Computed values

compound & symmetry & system & functional & result & experiment \\
\hline
La$_{2}$Pd$_{2}$O$_{7}$ (lanthanum palladium oxide) & Fd$\bar{3}$m, cubic & - & r2SCAN meta-GGA & net magnetic moment μ 0.00 μB per atom & - \\
ZnIn$_{2}$Ga$_{4}$SnN$_{8}$ & P$\bar{4}$, tetragonal & - & r2SCAN meta-GGA & shear modulus of elasticity 82 GPa; Young's modulus E 211 GPa & - \\
Ba$_{4}$Zn$_{4}$Ge$_{19}$ (barium zinc germanide) & I$\bar{4}$3m, cubic & - & r2SCAN meta-GGA & formation energy per atom -0.31 eV atom⁻¹ & - \\
La4GeS2 & Cmcm & (012) surface & r2SCAN meta-GGA & γ$_{surf}$ 0.79 J m⁻² & - \\
Ru$_{3}$SeS$_{5}$ & P2$_{1}$2$_{1}$2$_{1}$, orthorhombic & - & the study of doping limits (r2SCAN, against HSE06's band edges) & p-type pinning level E$_{pin}$ − E$_{VBM}$ -0.30 eV; depth of the n-type pinning level below the bottom of the conduction band -1.37 eV & - \\
BeZnGa$_{2}$As$_{2}$Te$_{2}$ & P222$_{1}$, orthorhombic & - & r2SCAN meta-GGA & shallow-donor binding energy in the hydrogenic effective-mass approximation 11.6 meV; effective Bohr radius of a hydrogenic donor 52.7 angstrom; total (electronic + ionic) dielectric constant ε$_{0}$ for screening of a point charge 11.8 & - \\
CuInZrSe$_{3}$ (copper indium zirconium selenide) & Cmcm, orthorhombic & - & HSE06 hybrid DFT & calculated min. direct gap 0.57 eV; calculated E$_{gap}$ with SO coupling 0.57 eV & - \\
Rh4Pd2Pt & R-3m & (0001) surface & RPBE & RPBE adsorption energy of CO -1.17 eV & - \\
intermetallic HfPtSn & F$\bar{4}$3m, cubic & - & r2SCAN meta-GGA & volume per atom 21.3 A^3/atom & volume 20.94 Å³/atom (diffraction) \\
Sr$_{2}$TiGeO$_{6}$ & P4/mmm, tetragonal & - & DFT-LDA & shallow-donor binding energy in the hydrogenic effective-mass approximation 1.26 meV; effective Bohr radius of a hydrogenic donor 79.9 angstrom; total (electronic + ionic) dielectric constant ε$_{0}$ for screening of a point charge 73.1 & - \\
CuZn$_{2}$RhO$_{4}$ (copper zinc rhodium oxide) & P$\bar{3}$m1, trigonal & - & HSE06 hybrid DFT & calculated electronic band gap 2.57 eV & - \\
KSiTe$_{2}$ & Fmm2, orthorhombic & - & r2SCAN meta-GGA & volume per atom 38.4 A^3/atom & - \\